{"compound": "Pb2SnO4", "space_group": "I4/mmm", "method": "r2SCAN meta-GGA", "theoretical smallest direct gap [eV]": 2.594}
{"compound": "SrPbAsBr", "space_group": "Pmm2", "method": "r2SCAN+rVV10", "theoretical smallest direct gap [eV]": 1.349}
{"compound": "CsRbPtI6", "space_group": "F-43m", "method": "GGA-PBEsol", "theoretical smallest direct gap [eV]": 0.336}
{"compound": "WMoO6", "space_group": "P2_1/m", "system": "[001] axis strained uniaxially by -3%", "method": "GGA-PBE", "theoretical smallest direct gap [eV]": 2.046}
{"compound": "KYHf2O6", "space_group": "P4/mmm", "system": "with the lattice vectors of KLaHf2O6", "method": "PBE0", "theoretical smallest direct gap [eV]": 5.742}
{"compound": "Mg2TiGeO6", "space_group": "R3", "system": "biaxially strained by -2.4% in the (10-10) plane", "method": "PBEsol0", "theoretical smallest direct gap [eV]": 5.691}
{"compound": "thortveitite-type indium disilicate", "system": "[100] axis strained uniaxially by +1.2%", "method": "PBE+D3", "theoretical smallest direct gap [eV]": 2.625}
{"compound": "CdZnSSe", "space_group": "P3m1", "system": "-0.5% biaxial strain in the (0001) plane", "method": "GGA-PBE", "theoretical smallest direct gap [eV]": 1.082, "measured": "Cd0.5Zn0.5S0.5Se0.5 (wurtzite, P63mc): band gap 2.45 eV (film, 300 K, optical transmission)"}
{"compound": "AlGa2N3", "space_group": "Cmcm", "method": "DFT-LDA", "theoretical smallest direct gap [eV]": 1.794, "measured": "AlGa2N3 (alloy, P63mc): band gap 4.09 eV (film, photoluminescence peak)"}
{"compound": "lithium hydride (LiH)", "space_group": "Fm-3m", "system": "+3% [110] uniaxial strain, lateral dimensions fixed", "method": "GW (G₀W₀@PBE)", "theoretical smallest direct gap [eV]": 4.818}
{"compound": "HT-clinoenstatite magnesium metasilicate", "system": "biaxially strained by +3% in the (001) plane", "method": "PW91", "theoretical smallest direct gap [eV]": 4.663, "measured": "unstrained MgSiO3 (enstatite, Pbca): band gap 8.8 eV (300 K, normal-incidence specular reflectance)"}
{"compound": "AlB5As6", "space_group": "P-6m2", "method": "HSE06 hybrid DFT", "theoretical smallest direct gap [eV]": 0.969}
{"compound": "SnGe4Si", "space_group": "Imm2", "system": "biaxially strained by +1% in the (001) plane", "method": "HSE06 hybrid DFT", "theoretical smallest direct gap [eV]": 0.388}
{"compound": "TlGa3AlAs5", "space_group": "R3m", "system": "on the lattice of TlGa3AlP5", "method": "HSE06 hybrid DFT", "theoretical smallest direct gap [eV]": 0.946}
{"compound": "18R-ZnS", "space_group": "R3m", "system": "+0.5% uniaxial strain along [0001]", "method": "WC", "theoretical smallest direct gap [eV]": 2.319, "measured": "unstrained ZnS (zincblende, F-43m): band gap 3.68 eV (300 K)"}
{"compound": "Pb3Ti2SnO9", "space_group": "P4/mmm", "method": "GGA-PBE", "theoretical smallest direct gap [eV]": 1.765}